First-principles data

formula & space group & case & method & remark & result & lab value \\
\hline
Co2HfGa2 & I4/mmm & +2% uniaxial strain along [001], other dimensions held & DFT-PBEsol & doubtful & total energy per atom referenced to zero strain 4.028 meV/atom & - \\
SnBr2 & P4_2/mnm & - & RPBE & - & calculated smallest valence-to-conduction band gap at the same k-point 1.863 eV & SnBr2 (Pnma): band gap = 3.5 eV (single crystal, 300 K, optical absorption) \\
PtNiGeSi & Pmn21 & - & DFT-PBE & - & average DOS within approximately ±0.2 eV of the Fermi level 0.306 states/eV per atom & - \\
MoS2 & - & isolated sheet & DFT-PBE & without LO-TO splitting & highest optical phonon frequency at Γ 459 cm⁻¹ & - \\
Hf3ZrSe8 & - & sheet, +6% uniaxial strain along a shortest lattice vector & DFT-r2SCAN & - & electron effective mass m* 0.38 m_0 & - \\
In3GaS4 & - & sheet, -0.5% biaxial strain in its plane & DFT-PBEsol & doubtful & ionization energy 6.45 eV & - \\
HfZrO4 & Pc & uniaxial [100] strain of -0.5% & MACE-MPA-0+D3(BJ) (machine-learned potential) & - & total energy per atom referenced to zero strain 0.176 meV/atom; axial stress under uniaxial loading (tensile positive) -0.951 GPa & - \\
RuCo5 & C2/m & -3% (100) biaxial strain & DFT-PBEsol & - & mean atomic volume 10.4 Å³ per atom & - \\